HSE06 hybrid DFT run on As1 Ga4 N1 P2 [No. 8], ε = +3% along [001], all other strain components zero finished: theoretical bandgap energy = 0.23 eV
DFT (PBEsol) run on PdPtGe [P63mc] finished: average DOS within approximately ±0.2 eV of the Fermi level = 0.343 states/eV per atom
r2SCAN meta-GGA run on Ga1 H1 Na1 P1 [No. 186] finished: photon energy at which the absorption coefficient reaches 10 μm⁻¹ = 3.218 eV, reflectivity R(λ = 589 nm) = 22.45 %, optical constant n at 589 nm = 2.801, imaginary refractive index (589 nm) = 0.000, optical constant n at 193 nm = 2.107, imaginary refractive index (193 nm) = 2.065
optB88-vdW run on Au2 Ba1 Se4 Si1 [No. 23] finished: formation enthalpy = -0.74 eV atom⁻¹
DFT (PBEsol) run on Al2 In1 Zr1 [No. 123] finished: elastic stiffness c33 = 168.7 GPa, elastic stiffness c44 = 54.75 GPa, Poisson's ratio from the Hill-averaged bulk and shear moduli = 0.293, speed of sound (longitudinal, polycrystalline) = 5.273 km/s, polycrystalline shear wave velocity = 2.851 km/s, θD from the mean sound velocity = 358.4 K
PBEsol+D3 run on As1 Cu1 N2 [No. 122], keeping the CuPN2 lattice finished: theoretical minimum direct energy gap = 0.731 eV
DFT (PBEsol) run on Ti4CrMoPt2 [P4/mmm] finished: min. optical phonon freq. at Γ (imag. as negative) = 84.68 cm^-1
vdW-DF2 run on CrIn2Se2S2 [Imma], spins alternating (110) planes finished: average DOS within approximately ±0.4 eV of the Fermi level = 0.378 states/eV per atom, largest local magnetic moment (spin contribution) = 3.116 Bohr magnetons
SOGGA run on Hg5 S1 Se1 Te3 [No. 160], +0.8% (0001) biaxial strain finished: E_strained − E_unstrained = 0.942 meV/atom, mean in-plane stress σ∥ (positive = tensile) = 0.617 GPa
HSE06 hybrid DFT run on KNaMnH6 [P42/mmc] (remark: doubtful: it includes the strain energy of another functional's geometry) finished: configurational energy (F-43m ordering taken as zero) = 0.645 meV/atom
TASK run on AlGaP2Te4Se4 [P1], +0.5% uniaxial strain along [100] (remark: doubtful) finished: reciprocal of the direction-averaged inverse hole effective mass = 0.797 m0
HSE06+D3 run on C5H5NO3S [No. 14], under 6 GPa finished: d_max from O to its first coordination shell = 1.450 Å, (V − V0)/V0 = -16.44 %
PET-OMat-S (machine-learned potential) run on alpha-UB2C finished: V/N = 10.7 Å³ per atom
WC run on Nb1 Ni4 [No. 166] finished: average DOS within approximately ±0.2 eV of the Fermi level = 1.556 states/eV per atom, spin polarisation in the vicinity of the Fermi level = -54.51 %, largest local magnetic moment (spin contribution) = 0.616 Bohr magnetons
DFT (PBEsol) run on Al5 As1 Ga1 N5 [No. 1], +2.4% (001) biaxial strain finished: electron band mass = 0.22 m0
MACE-MPA-0 (machine-learned potential) run on Cd2 Se2 Te1 Zn1 [No. 156] finished: elastic stiffness c44 = 14.05 GPa, Poisson's ratio from the Hill-averaged bulk and shear moduli = 0.330, speed of sound (longitudinal, polycrystalline) = 3.464 km/s, polycrystalline shear wave velocity = 1.744 km/s, θD from the mean sound velocity = 187.4 K
rVV10 run on C18H19Br2FeN6O3S2 [Cc] finished: mean first-shell distance at the Br site = 1.921 Å
DFT (PBEsol) run on MnFe3Pd3Ni [Pmm2], +0.8% biaxial strain in the (001) plane finished: V/N = 13.0 Å³ per atom
r2SCAN meta-GGA run on N2 Sc1 Y1 [No. 5] finished: theoretical bandgap energy = 0.48 eV
MACE-MPA-0 (machine-learned potential) run on Cd1 O2 S12 Si4 Sr4 Zn1 [No. 81], +1% uniaxial strain parallel to [100] finished: E_strained − E_unstrained = 0.409 meV/atom, uniaxial stress (+ tensile, − compressive) = 0.558 GPa
TM run on Co2 Ga3 In1 Y4 [No. 8], +3% uniaxial strain parallel to [010] finished: average DOS within approximately ±0.2 eV of the Fermi level = 0.953 states/eV per atom
GAM run on K2 O4 U1 [No. 65] finished: formation enthalpy = -2.35 eV atom⁻¹ [measured: K2 O4 U1 (I4/mmm): formation enthalpy -1921 kJ/mol (298.15 K, National Bureau of Standards evaluation of thermochemical measurements)]
HSE06 hybrid DFT run on Ti2ReIr2CoAl2 [P-4m2] (remark: doubtful) finished: formation enthalpy = -0.96 eV atom⁻¹
DFT (PBEsol) run on YFeB [P4/nmm] finished: min. optical phonon freq. at Γ (imag. as negative) = 106.8 cm^-1